First-principles data

ZrNb$_3$Fe (space group R3m, No. 160) by PET-OMat-S (machine-learned potential) => volume 17.4 Å³/atom
BaIrPb (space group P4/nmm, No. 129), at p = 8 GPa by OFR2 => volume 25.0 Å³/atom
Y$_8$Fe (space group P$\bar{6}$2m, No. 189) by GGA-PBEsol => volume 27.9 Å³/atom
RaAgSF (space group P4/nmm, No. 129), +1.5% axial strain in the [001] direction by PET-MAD-S 1.6 (machine-learned potential) => volume 23.2 Å³/atom
HoSe (holmium monoselenide) (space group I4/mmm, No. 139) by GGA-PBEsol (remark: doubtful) => volume 23.8 Å³/atom; vs experimental value: HoSe (Fm-3m): volume = 22.91 Å³/atom (diffraction)
Ag2Al2S2TeSe (space group P1), P1 order with 58% unlike pairs by GGA-PBEsol => volume 23.6 Å³/atom
Ta$_2$WGe$_2$ (space group P4/mbm, No. 127) by DFT-LDA => volume 15.5 Å³/atom
Ir$_3$PtCu$_2$ (space group P4mm, No. 99) by GGA-PBEsol => volume 13.4 Å³/atom
Ta3O8 (space group Pmma), +1.5% uniaxial strain along [010] by HSE => volume 13.5 Å³/atom; vs experimental value: unstrained Ta3O8 (Pmma): volume = 13.02 Å³/atom (diffraction)
Hg$_6$ZnCd$_5$Se$_4$Te$_8$ (space group Fmm2, No. 42) by SOGGA11 => volume 35.7 Å³/atom
La2NBr2 (space group P-3m1) by rev-vdW-DF2 => volume 26.2 Å³/atom
Mg$_3$La$_4$Ge (space group P4/mmm, No. 123), ε$_{biax}$ = +1.5% in the (110) plane by GGA-PBEsol => volume 29.3 Å³/atom
MgTi$_2$O$_4$ (space group Cmcm, No. 63) by r²SCAN => volume 9.8 Å³/atom
AgCdSeF (space group P4/nmm, No. 129) by GGA-PBEsol => volume 17.2 Å³/atom
TiPd$_3$ (space group Pmmn, No. 59), ε$_{biax}$ = +1.5% in the (001) plane by MACE-MPA-0 (machine-learned potential) => volume 15.5 Å³/atom; vs experimental value: unstrained TiPd3 (Pm-3m): volume = 13.94 Å³/atom (diffraction)
HfZn$_3$AlGa$_2$ (space group C2/m, No. 12), C2/m-ordered, unlike-pair fraction 67% by GGA-PBEsol => volume 17.5 Å³/atom